First-principles data

Compound; Space group; Case; Functional; Remark; Maximum local spin moment [Bohr magnetons]; experimental value
Na4Li2MnCl8; I4/mmm; -; HSE06; -; 4.507; -
SrTaNO2; C2/m; neutral Ta vacancy (site 2 of 3), 40-atom cell; PBEsol; -; 0.801; -
cubic WN2; No. 227; O_N center, 1 out of 16; HSE06; -; 0.066; -
rhombohedral MnBi2Se2Te2; No. 160; 2D slab, 1 ML; PBE+D3(BJ); -; 4.208; -
monoclinic FePS3; No. 12; 2D slab, 2-layer; LDA; -; 2.943; -
trigonal Ga2AlP3; No. 156; Vac_Ga^{0} center (site 3 of 4), 48-atom supercell; MS2; -; 0.203; -
rhombohedral NaCrSe2 (11-20) surface; No. 166; 5.6 Å thick film; PBEsol; -; 2.927; -
orthorhombic FeSbO4; No. 65; -; PBEsol; -; 3.691; -
trigonal KMgNiO6I; No. 149; -; HSE06; -; 1.703; -
trigonal Cs5RbCl6; No. 164; Vac_Cl^{0} center (site 1 of 3), 36-atom supercell; PBEsol; -; 0.017; -
MnAlO2Cl2; Pmm2; -; LDA+U; -; 3.923; -
rhombohedral BiFe2AlO6; No. 146; -; PBEsol; -; 3.640; -
karelianite (V2O3); -; -; LDA; -; 1.110; ordered moment 1.2 μB (for V)
hedenbergite (CaFeSi2O6); -; -; AM05; -; 3.604; -
triclinic Y4Ta2Nb2O15N; No. 1; -; PBE; -; 0.480; -
rhombohedral HfZrV2H8; No. 166; -; LAK; doubtful; 1.756; -
rhombohedral CrSiTe3; No. 148; -; LDA; -; 3.494; ordered moment 2.86 μB (layered rhombohedral, single crystal, for Cr, 2 K, dc magnetization)
tetragonal FeTe; -; -; HSE06; -; 2.985; ordered moment 2 μB (for Fe, approximate, slightly off-stoichiometric)
monoclinic VCrP2Se8; No. 5; -; HSE06; -; 3.203; -
tetragonal CsErS4; No. 125; -; HSE06+D3(BJ)-ATM; not the ground state; 2.994; -
CrPCl; P3m1; -; HSE06; -; 2.906; -
rhombohedral NiClI; No. 160; 2D slab, 2-layer; revPBE; -; 1.346; -
Fe5CoPt2Ni2; Pmm2; Cu substituting for Fe (next to 4 Co, 4 Fe and 4 Pt), 10% Cu; PBEsol; -; 2.821; -
Ba2MnSnO6; P-3m1; -; PBE; -; 2.740; -